PBEsol gives YSc4N5 (C2/m) (+2% biaxial strain in the (001) plane) an average volume per atom of 12.1 A^3/atom.
PET-OMAD-S+D3(BJ) (machine-learned potential) gives BeZnO₂ (P3m1, trigonal) (ε_[11̄00] = -1.5%, uniaxial) an average volume per atom of 9.0 A^3/atom.
LAK predicts that Pb₃Ti₂O₇ (I4/mmm, tetragonal) (remark: doubtful: it includes the strain energy of another functional's geometry) has a ΔE_f of -2.38 eV atom⁻¹.
SevenNet-l3i5+D3(BJ) (machine-learned potential) gives GeSiO₄ (P6̄m2, hexagonal) an average volume per atom of 19.0 A^3/atom.
PBEsol predicts that InGa₂AsSb₂ (I4̄m2, tetragonal) (ε_[100] = +1%, uniaxial) has an average volume per atom of 28.5 A^3/atom.
LDA predicts that CdI2-type SiS2 (P-3m1) (remark: doubtful: it includes the strain energy of another functional's geometry) has a relative total energy (Ibam phase taken as zero) of -17.69 meV/atom.
PBEsol predicts that manganous oxide (R3̄m, rhombohedral) has an average volume per atom of 10.4 A^3/atom. In the lab, MnO (Fm-3m) shows a volume of 10.98 Å³/atom (diffraction).
vdW-DF-cx predicts that HfZrC₂O₈ (I4̄m2, tetragonal) (at 1.5 GPa) has an electron effective mass of 1.63 m0.
PBE+D4 gives InGaNSb (P3m1, trigonal) (in the InAlNSb lattice) an electronic DOS in a window of about ±0.2 eV centered on the Fermi energy of 0.206 states/eV per atom.
PBEsol predicts that B33 ZrNi (Cmcm) (-2.4% biaxial strain in the (001) plane, other dimensions held) has an electronic DOS in a window of about ±0.2 eV centered on the Fermi energy of 0.717 states/eV per atom, an average v_F of 3.023 10⁵ m/s, an E(ε) − E(0) of 19.82 meV/atom and an average in-plane normal stress (+ tensile, − compressive) of -8.421 GPa.
PBE gives Zr2SiN4 (Cc) a ΔE_f of -1.27 eV atom⁻¹.
r2SCAN predicts that Cd₃STe₂ (Cm, monoclinic) (-1.2% equibiaxial strain in (001)) has an average volume per atom of 31.3 A^3/atom.
PBE+D3(BJ) gives Na₂Sb₂TeSe₃ (Pm, monoclinic) (-3% equibiaxial strain in (001)) a calculated band gap E_g of 0.97 eV.
MACE-MPA-0 (machine-learned potential) gives Ti₂SnO₆ (C222, orthorhombic) an average volume per atom of 21.4 A^3/atom.
PBEsol gives PbSi₄CGe₄ (R3m, rhombohedral) an electronic DOS in a window of about ±0.2 eV centered on the Fermi energy of 0.238 states/eV per atom.
PET-OMat-S (machine-learned potential) gives MgFeF4 (Cmmm) (-1.5% uniaxial strain along [001]) (remark: without LO-TO splitting) a maximum zone-center phonon frequency (no LO-TO splitting) of 484 1/cm.
PBE predicts that GeSi4C4Sn (Imm2) (+1% biaxial strain in the (001) plane) has an average volume per atom of 13.3 A^3/atom.
r2SCAN predicts that MnSb (P63/mmc) (started as P63/mmc) (remark: doubtful: it includes the strain energy of another functional's geometry) has a ΔE_f of -0.18 eV atom⁻¹. As measured, it has a formation enthalpy of -50 kJ/mol (298 K, thermochemical tables).
GFN1-xTB (tight binding) gives Sn₃SiGe₄ (P3m1, trigonal) (ε_[0001] = +2%, uniaxial) an average volume per atom of 27.2 A^3/atom.
PBEsol predicts that Ta4NbC5 (P-6m2) has a wavenumber of the lowest-lying optical phonon at the Brillouin zone centre (negative if imaginary) of 45.66 1/cm.
r2SCAN gives MoCrSi₂ (P2₁, monoclinic) (remark: doubtful) a largest atomic spin magnetic moment of 1.869 Bohr magnetons.
HSE06 gives YScInN3 (P3m1) (+1.5% biaxial strain in the (0001) plane) a calculated band gap E_g of 2.30 eV.
LDA predicts that WMoS4 (P-6m2) (+4.5% biaxial strain in the (0001) plane, other dimensions held) has an E(ε) − E(0) of 60.35 meV/atom and an average in-plane normal stress (+ tensile, − compressive) of 11.78 GPa.
PBE+D3 gives AlBNP (P6̄m2, hexagonal) a ΔE_f of -0.51 eV atom⁻¹.
PBE gives Mn₃Co₂Ni (P4/mmm, tetragonal) (-1.6% equibiaxial strain in (001)) an average volume per atom of 11.8 A^3/atom.
PBE+D3(BJ) gives Cu₂GaAlTe₄ (I4̄, tetragonal) (+2.4% axial strain along [100] at fixed cross-section) (remark: doubtful: the gap is so narrow that the bands may be inverted) an electron effective mass of 0.04 m0.
r2SCAN gives CaNiGeH (P4/nmm, tetragonal) (-1% equibiaxial strain in (100)) an electronic DOS in a window of about ±0.2 eV centered on the Fermi energy of 0.337 states/eV per atom.
r2SCAN predicts that WMoS₆ (P4/mmm, tetragonal) has an electronic DOS in a window of about ±0.2 eV centered on the Fermi energy of 0.616 states/eV per atom.
PBE gives AgScF₄ (R3̄m, rhombohedral) (in the NaScF₄ lattice) an electron effective mass of 0.61 m0.
WC predicts that Ga2AlAs3 (I-4m2) has a VRH shear modulus G of 41.23 GPa, a Hill Young's modulus E_H of 103.5 GPa, a c11 of 133.3 GPa, a c12 of 26.77 GPa and a c13 of 51.43 GPa.
HSE06@PBE gives InAlN₂ (P3m1, trigonal) a calculated lowest direct bandgap of 1.665 eV. Experiment gives Al0.5In0.5N (alloy, wurtzite, P63mc) an optical gap of 2.56 eV (film, sputtered on sapphire, degenerate n-type 10^20-10^21 cm-3, Burstein-Moss shifted).
PET-MAD-S 1.6 (machine-learned potential) gives In₂PAs (Pca2₁, orthorhombic) a bulk modulus B_0 of 59 GPa.